Calculated properties

r2SCAN+rVV10 run on triclinic GeTeS4 (space group P1) finished: volume = 28 Å³ per atom
r2SCAN+rVV10 run on cubic TlLaTe2 (space group Fm-3m) finished: energy of formation = -1.2 eV per atom
r2SCAN run on triclinic NbSiO4 (space group P1), nonmagnetic calculation finished: density = 3.96 g/cm³, cohesive energy = 6.61 eV/atom
optB86b-vdW run on rhombohedral Bi8Te3 (space group R-3m) finished: calculated band gap = 0.0 eV
r2SCAN run on orthorhombic Mn2Al2Sn3Si2 (space group Immm) finished: calculated band gap = 0.0 eV
r2SCAN run on rhombohedral YFe (space group R-3m) finished: volume = 24 Å³ per atom
r2SCAN run on BaRh2SiS6 (space group P-1) finished: energy of formation = -1.1 eV per atom
r2SCAN run on tetragonal TiNiPd6Te (space group I4/mmm) finished: density = 10.33 g/cm³, energy above competing phases = 46 meV/atom, cohesive energy = 4.41 eV/atom, states at Fermi level = 0.41 per eV per atom
HSE06 run on rhombohedral YMgScZrO6 (space group R3) finished: calculated least direct gap = 6.41 eV, calculated band gap with spin-orbit coupling = 6.35 eV
r2SCAN run on orthorhombic manganese orthosilicate (space group Fddd) finished: volume = 11 Å³ per atom [experiment: Mn2SiO4 (Pnma): volume = 11.61 Å³/atom (diffraction)]
r2SCAN run on monoclinic Zn2GeN2 (space group Cm) finished: energy of formation = -0.2 eV per atom
r2SCAN+rVV10 run on orthorhombic ZrIrAs (space group Pnma) finished: bulk modulus = 213 GPa
r2SCAN+U run on LiFe5O4F8 (space group Cmmm) finished: density = 4.28 g/cm³, energy above competing phases = 15 meV/atom
r2SCAN+U+rVV10 run on monoclinic Fe3O4(OH)·2H2O (space group Cc) finished: calculated band gap = 2.4 eV
r2SCAN run on L21 Co2FeSn finished: density = 9.17 g/cm³, energy above competing phases = 59 meV/atom, cohesive energy = 4.40 eV/atom, states at Fermi level = 0.14 per eV per atom
r2SCAN run on hexagonal Ge2MoN4 (space group P63/mmc), nonmagnetic calculation finished: density = 6.15 g/cm³, cohesive energy = 5.00 eV/atom
r2SCAN+rVV10 run on chalcopyrite lithium thioindate (space group I-42d) finished: density = 3.44 g/cm³, energy above competing phases = -46 meV/atom, cohesive energy = 3.73 eV/atom [experiment: LiInS2 (orthorhombic, Pna21): density = 3.54 g/cm³]
r2SCAN+rVV10 run on triclinic AgBiRuO4 (space group P-1) finished: energy of formation = -1.0 eV per atom
r2SCAN+rVV10 run on rhombohedral SrAu4S3 (space group R-3c) finished: density = 9.11 g/cm³, energy above competing phases = 39 meV/atom, cohesive energy = 3.93 eV/atom, states at Fermi level = 0.18 per eV per atom
r2SCAN run on BaY2TiO6 (space group Pc) finished: energy of formation = -3.5 eV per atom
r2SCAN+rVV10 run on monoclinic RuIrO5 (space group C2/m) finished: calculated band gap = 0.0 eV
r2SCAN+U run on AgCrO4 (space group P4/n) finished: largest atomic moment = 0.35 μB, magnetisation = 0.00 T, lead of parallel spins over the best other order = -28 meV per magnetic atom
r2SCAN run on triclinic Ag2HfTiO5 (space group P-1) finished: volume = 13 Å³ per atom
r2SCAN+rVV10 run on monoclinic Ni3GeS5 (space group P21/m) finished: density = 4.39 g/cm³, energy above competing phases = 55 meV/atom, cohesive energy = 4.22 eV/atom, states at Fermi level = 0.17 per eV per atom
r2SCAN run on monoclinic LaMn3AlN4 (space group P21/c) finished: net moment = 0.0 μB per atom
r2SCAN run on orthorhombic SmCoSi2 (space group Cmcm), (150)-oriented surface, nonmagnetic calculation finished: surface energy = 1.6 J/m²
r2SCAN+U run on tetragonal nickel molybdate (space group I41md) (remark: not an altermagnet) finished: spin polarisation of a current along its best direction = 0.00 %, largest altermagnetic splitting = 0.00 eV, mean altermagnetic splitting = 0.000 eV
r2SCAN+rVV10 run on orthorhombic ZnGeSb2 (space group Pna21) finished: net moment = 0.0 μB per atom
r2SCAN run on tetragonal TcMn4Os5 (space group P4/mmm) finished: largest atomic moment = 3.20 μB, magnetisation = 0.00 T, size of the spin polarisation at Fermi level = 0.00 %, lead of parallel spins over the best other order = -123 meV per magnetic atom
r2SCAN run on monoclinic TiWO4 (space group P21/m) finished: volume = 11 Å³ per atom
r2SCAN run on cubic Sr2FeRuO6 (space group Fm-3m) finished: volume = 12 Å³ per atom
r2SCAN+U+rVV10 run on triclinic CrSnSeO4 (space group P1) finished: volume = 14 Å³ per atom